Computed values

With r2SCAN, we obtain for ZrVMoN<sub>3</sub> (I4mm, #107) (remark: doubtful: a missing or small moment may come from starting with too little spin, or none) a ΔH<sub>f</sub> of -1.08 eV/atom. Calculations on C<sub>8</sub>H<sub>6</sub>N<sub>2</sub>S<sub>6</sub> (P2<sub>1</sub>/c, #14) (at 1.5 GPa) with rVV10 yield a calculated smallest direct gap of 0.490 eV. Calculations on Ca<sub>3</sub>MgZn<sub>2</sub>N<sub>2</sub>Sb<sub>2</sub> (Pm, #6) (on the lattice of Ca3MgZn2N2As2) with r2SCAN+D4 yield a D(E) averaged from about 0.2 eV below to about 0.2 eV above E<sub>F</sub> of 0.075 states/eV per atom. With LAK, we obtain for SrSc<sub>2</sub>FeO<sub>6</sub> (R-3, #148) a magnetic moment per atom of 0.20 μB/atom. Calculations on W<sub>3</sub>Nb<sub>3</sub>Pt<sub>2</sub> (Pmm2, #25) with r2SCAN yield a density ρ of 15.42 g/cm³, a mean NN distance of 2.605 Å, a length of lattice vector a of 5.066 Å, a b-axis lattice constant of 5.093 Å, a lattice constant c of 5.094 Å and an average W-site bond length (14 nearest neighbors) of 2.952 Å. Calculations on CB<sub>4</sub>Cl<sub>6</sub>O (R3m, #160) (at 1.5 GPa) with MACE-MPA-0+D3(BJ) (machine-learned potential) yield a lowest optical phonon frequency at Γ (imaginary shown as negative) of 19.36 cm-1. With PBE0, we obtain for Hg<sub>3</sub>ZnS<sub>2</sub>Te<sub>2</sub> (P3m1, #156) (on the lattice of Cd3ZnS2Te2) (remark: doubtful: the run may have ended in a false, metastable or unconverged electronic or spin state) a calculated band gap E<sub>g</sub> of 0.56 eV. With HSE06, we obtain for ScIn3S6 (R-3) (+0.5% biaxial strain in the (10-10) plane) a calculated band gap E<sub>g</sub> of 2.08 eV. With HSE06, we obtain for Ti<sub>2</sub>P (Pnma, #62) a D(E) averaged from about 0.4 eV below to about 0.4 eV above E<sub>F</sub> of 0.538 states/eV per atom. With MACE-MPA-0 (machine-learned potential), we obtain for Ti<sub>6</sub>Co<sub>5</sub>Cu (Immm, #71) a lowest optical phonon frequency at Γ (imaginary shown as negative) of 36.04 cm-1. Calculations on Ru4Ni5 (I4/mmm) with r2SCAN yield a D(E) averaged from about 0.2 eV below to about 0.2 eV above E<sub>F</sub> of 1.452 states/eV per atom, a Voigt–Reuss–Hill shear modulus of 122.3 GPa, an E<sub>Hill</sub> of 318.2 GPa, a c<sub>11</sub> of 454.9 GPa, a c<sub>12</sub> of 127.8 GPa and a c<sub>13</sub> of 204.2 GPa. With SOGGA, we obtain for HfZr<sub>3</sub>Ti<sub>3</sub>Mg (P3m1, #156) a D(E) averaged from about 0.4 eV below to about 0.4 eV above E<sub>F</sub> of 1.162 states/eV per atom. Calculations on SrPbO<sub>3</sub> (Imma, #74) with PBEsol yield a ΔH<sub>f</sub> of -1.81 eV/atom. Measurements on SrPbO3 (Pnma) find a formation enthalpy of -949.4 kJ/mol (powder, 298.15 K, isoperibol solution calorimetry in 6M HCl). With PBEsol+DMFT, we obtain for Gd<sub>2</sub>Rh<sub>3</sub>Al (R-3m, #166) (at 5 GPa) a largest long-lived d-shell local moment in the paramagnetic state of 0.019 μ_B, a largest instantaneous d-shell magnetic moment of 1.181 μ_B and a quasiparticle mass enhancement of 1.048. Calculations on GeSbTe<sub>3</sub> (P2<sub>1</sub>/m, #11) (+1.5% shear strain between [010] and [100]) with HSE06 (remark: doubtful) yield a D(E) averaged from about 0.2 eV below to about 0.2 eV above E<sub>F</sub> of 0.407 states/eV per atom. Calculations on Ag<sub>3</sub>NO<sub>3</sub>Se (R3c, #161) (+1.5% uniaxial strain along [1-100]) with r2SCAN yield a conduction-band effective mass of 0.47 m₀. Calculations on Cu2CdSiSe2Te2 (C2) (-1% uniaxial strain along [001]) with r2SCAN yield a conduction-band effective mass of 0.10 m₀. Calculations on YTiNO2 (I212121) with PBEsol yield a calculated smallest direct gap of 1.619 eV. With PBEsol, we obtain for In<sub>4</sub>Ga<sub>2</sub>P<sub>5</sub>As (P3m1, #156) an average volume per atom of 24.0 Å3/atom. Calculations on Cd<sub>3</sub>Zn<sub>3</sub>SeTe<sub>5</sub> (P2/m, #10) (at 6 GPa) with PBEsol yield an average volume per atom of 22.1 Å3/atom. Calculations on ZrRuCoAl (F-43m, #216) with RPA@PBEsol (remark: doubtful: it includes the strain energy of another functional's geometry) yield a ΔH<sub>f</sub> of -0.60 eV/atom. With r2SCANh, we obtain for α-Mg<sub>2</sub>V<sub>2</sub>O<sub>7</sub> a calculated band gap E<sub>g</sub> of 4.53 eV. With BEEF-vdW, we obtain for Ir<sub>3</sub>RuCu<sub>2</sub> (P4mm, #99) an average volume per atom of 13.8 Å3/atom. Calculations on InGaS<sub>3</sub> (P6<sub>1</sub>, #169) (-3% uniaxial strain along [0001]) with r2SCAN yield a direction-averaged hole mass m<sub>h</sub> (harmonic mean) of 1.618 m₀, a strain energy of 3.983 meV atom⁻¹ and a uniaxial stress (+ tensile, − compressive) of -1.771 GPa. Calculations on Ta<sub>2</sub>TiGe<sub>3</sub>C<sub>6</sub> (P3m1, #156) with HISS yield an average volume per atom of 12.7 Å3/atom. With rev-vdW-DF2, we obtain for Zr<sub>2</sub>TiS<sub>3</sub>Se<sub>3</sub> (R3, #146) (-0.5% uniaxial strain along [11-20]) a strain energy of 0.216 meV atom⁻¹ and a uniaxial stress (+ tensile, − compressive) of -0.575 GPa. Calculations on Co<sub>2</sub>Ge (P-62m, #189) with MACE-MPA-0 (machine-learned potential) yield a ΔH<sub>f</sub> of -0.08 eV/atom. Calculations on Pt<sub>3</sub>HfTeSe<sub>7</sub> (P3m1, #156) (at 1 GPa) with LDA yield a D(E) averaged from about 0.4 eV below to about 0.4 eV above E<sub>F</sub> of 0.293 states/eV per atom. With r2SCAN, we obtain for BaMgF<sub>4</sub> (Cmcm, #63) (+2% uniaxial strain along [010]) a strain energy of 0.852 meV atom⁻¹ and a uniaxial stress (+ tensile, − compressive) of 1.484 GPa. Calculations on Au<sub>3</sub>BiTe<sub>4</sub> (C2/m, #12) with r2SCAN yield an average volume per atom of 27.7 Å3/atom. Calculations on KMgBiI<sub>6</sub> (P312, #149) (+1% biaxial strain in the (0001) plane) with r2SCAN yield a calculated smallest direct gap of 3.158 eV. With PBEsol+D3(BJ), we obtain for SeS (P1, #1) (+3% biaxial strain in the (001) plane) (remark: doubtful) a direction-averaged hole mass m<sub>h</sub> (harmonic mean) of 0.930 m₀.